## CaGa4O7 [C2/c], +0.8% uniaxial strain along [100]
GFN1-xTB (tight binding) results
volume: 13.3 Å³/atom
measured: unstrained CaGa4O7 (C2/c): volume = 13.36 Å³/atom (diffraction)

## SrLu2HfO6 [R-3], -1% biaxial strain in the (0001) plane
PET-OMat-S (machine-learned potential) results
energy relative to the unstrained cell: 2.809 meV/atom
mean in-plane stress, positive in tension: -3.032 GPa

## Mn2Fe3In4 [No. 164], pressure: 12 GPa
PET-OMat-S (machine-learned potential) results
volume: 14.2 Å³/atom

## IrSi [P21/c], +1.2% biaxial strain in the (001) plane
PET-OMat-S (machine-learned potential) results
energy relative to the unstrained cell: 3.911 meV/atom
mean in-plane stress, positive in tension: 3.646 GPa

## C10F22 [No. 2]
HISS results
computed band gap: 8.55 eV

## Sc2W [No. 139], same cell size and shape as U2W
LDA results
density of states within about 0.2 eV of the Fermi level: 1.215 states/eV per atom
mean Fermi velocity: 2.599 10⁵ m/s

## Sn3Si2GeN8 [Cm]
evGW0@PBEsol results
computed band gap: 2.14 eV

## Zr2CoPtSi2 [No. 12]
PBEsol results
elastic Debye temperature: 476.0 K

## InAl3P2As2 [No. 35], same cell size and shape as GaAl3P2As2
MS1 results
computed smallest direct gap: 1.657 eV

## W6NiGa [No. 200]
SevenNet-0 (machine-learned potential) results
formation energy: -0.09 eV/atom

## Mg5BeSSe5 [No. 146]
LDA results
remark: doubtful: it includes the strain energy of another functional's geometry
formation energy: -1.20 eV/atom

## C6H4BrNO [No. 4], pressure: 2 GPa
r2SCAN+D3(BJ) results
volume: 10.3 Å³/atom
measured: C6H4BrNO (P21) at ambient pressure: volume = 11.84 Å³/atom (100 K, diffraction)

## Sc2CuO4 [No. 139]
MACE-MPA-0 (machine-learned potential) results
bulk modulus: 144 GPa

## Heusler Ni2CuSn, under biaxial strain of -3% in the (111) plane
r2SCAN+SOC results
volume: 12.5 Å³/atom
measured: unstrained Ni2CuSn (Fm-3m): volume = 13.05 Å³/atom (diffraction)

## PtPd2Zn6 [No. 12], -2.25% biaxial (001) strain at constant perpendicular cell length
HISS results
computed band gap: 0.00 eV

## RbAgHgS2 [No. 119]
HSE06 results
formation energy: -0.51 eV/atom

## Ti2Nb2WRu3 [P4mm]
rMS-RPBEl results
volume: 15.5 Å³/atom

## Cr4Cd2CAs [No. 164]
r2SCAN results
remark: not the ground state; doubtful
density of states within about 0.2 eV of the Fermi level: 0.890 states/eV per atom
shear modulus (Hill average): 86.04 GPa
Young's modulus (Hill average): 218.3 GPa
elastic constant C11: 277.1 GPa
elastic constant C12: 88.68 GPa
elastic constant C13: 99.51 GPa

## Sr2N [No. 166]
optB88-vdW results
density of states within about 0.2 eV of the Fermi level: 0.331 states/eV per atom
mean Fermi velocity: 4.575 10⁵ m/s

## InAs [No. 194]
BLYP results
bulk modulus: 45 GPa
measured: InAs (4-coordinated, F-43m): bulk modulus = 59.2 GPa

## Ca2LiAuIn4 [Amm2]
HSEsol+SOC results
computed band gap: 0.00 eV

## Pb2HgSnTeSe3 [No. 6], pressure: 3 GPa
r2SCAN results
density of states within about 0.2 eV of the Fermi level: 0.141 states/eV per atom

## AgGaS2 [Amm2], on the lattice of AgInS2
r2SCAN results
mean distance to the nearest neighbour: 2.387 Å
mean distance from the Ga site to its 4 nearest neighbours: 2.433 Å

## Cs4RbKP2 [No. 187]
PET-MAD-S 1.6 (machine-learned potential) results
remark: without LO-TO splitting
highest zone-center phonon frequency: 155 cm-1

## CaSiS3 [No. 221]
HSE06 results
formation energy: -0.78 eV/atom

## AgAl7 [No. 225]
PBEsol results
computed band gap: 0.00 eV

## RaBi2O6 [No. 162]
PET-MAD-S 1.6 (machine-learned potential) results
remark: without LO-TO splitting
highest zone-center phonon frequency: 554 cm-1

## Cu2TlBSe4 [No. 40]
r2SCAN results
density of states within about 0.4 eV of the Fermi level: 0.224 states/eV per atom

## SrPdS [I41md]
r2SCAN results
computed smallest direct gap: 0.400 eV

## MnRh2In [No. 123], under biaxial strain of +1% in the (001) plane
PBEsol results
net magnetic moment: 1.07 μB/atom

## Fe4TiSi3 [P4/mmm], +1% biaxial strain in the (001) plane
HSE06 results
computed band gap: 1.06 eV

## CdAl4As2P2S [No. 6], under biaxial strain of +0.75% in the (001) plane
GLLB-SC results
computed band gap: 2.62 eV